Calculated properties

With r2SCAN meta-GGA, we obtain for a Ga-on-Ti substitution in LiNbO3-type MgTiO3 (space group R3c) (1 in 8) a lattice parameter a of 5.067 Å, a lattice constant c of 13.74 Å, a mean dopant–neighbour distance over the 3 closest atoms of 1.933 Å and a volume change per atom of -0.071 %. With r2SCAN meta-GGA, we obtain for tetragonal La2AgSn2 (100) (space group P4/mbm) (15.2 Å film) a work function Φ of 2.77 eV. Calculations on tetragonal MnCoGa (100) (space group I4mm) (4.4 Å film) with HSE12 yield an average DOS within approximately ±0.2 eV of the Fermi level of 0.207 states/eV per atom, a spin polarization near EF of 63.39 % and a maximum spin magnetic moment on a single atom of 4.230 μ_B. With r2SCAN meta-GGA, we obtain for B1 TaC a lattice parameter a of 4.462 Å. Experimentally, it has a = 4.453 Å (B1 (NaCl type)). With rev-vdW-DF2, we obtain for triclinic Sb4As2S3Se6 (space group P-1) a calculated band gap Eg of 0.00 eV. With GGA-PBEsol, we obtain for triclinic ordered CsSnBiI1.5Br4.5 (space group P1) a mass density of 4.194 g/cm³, an average distance from each atom to its closest neighbor of 2.983 Å, a lattice parameter a of 7.554 Å, a lattice parameter b of 7.618 Å, a lattice constant c of 15.99 Å and a mean Br–neighbor distance (2 nearest neighbors) of 2.912 Å. With HSE06 hybrid DFT, we obtain for Zr substituting for Ti in MoSi2-type Ti2Pd (space group I4/mmm) (1 in 18) an average DOS within approximately ±0.4 eV of the Fermi level of 0.512 states/eV per atom. With HISS, we obtain for HfTi2SiC4 (space group P3m1) a CBM effective mass of 0.67 m_e. With HSE06 hybrid DFT, we obtain for a neutral Ti-on-Sr antisite (site 2 of 2) in trigonal Sr3Ta2TiO9 (space group P-3m1) (45-atom cell) an average DOS within approximately ±0.4 eV of the Fermi level of 0.185 states/eV per atom. Calculations on the (100) surface of TiCrN (space group P4/nmm) (7.3 Å film) with GGA-PBEsol (remark: doubtful) yield a work function Φ of 3.68 eV. Calculations on the (100) surface of La4In2O (space group I4/mmm) (12.2 Å film) with MVS yield a work function Φ of 2.64 eV. Calculations on a Lu-on-Zr substitution (7-fold site) in tetragonal Zr5Te4 (space group I4/m) (1 in 15) with MS1 yield an average DOS within approximately ±0.4 eV of the Fermi level of 0.661 states/eV per atom. Calculations on a Bi-on-Ga substitution in wurtzite GaP (space group P63mc) (4.17% Bi) with GGA-PBEsol yield a calculated largest eigenvalue gap in the neighborhood of the Fermi level of 0.681 eV and a calculated electronic gap between occupied and empty levels of 0.681 eV. Experimentally, GaP (P63mc) has a band gap of 2.19 eV (nanostructure, film, 10 K, photoluminescence excitation). Calculations on a P-on-B substitution in hR24-WB3 (1 in 24) with rMS-RPBEl (remark: doubtful: it includes the strain energy of another functional's geometry) yield a ΔE_sub of 2.60 eV. Calculations on triclinic ordered Mg0.25Hg0.25Zn0.5Te0.5Se0.5 (space group P1) with r2SCAN meta-GGA yield a calculated band gap Eg of 1.27 eV. Calculations on CdGa2GeN4 (space group I-42m) with HSE06 hybrid DFT yield a calculated band gap Eg of 2.50 eV.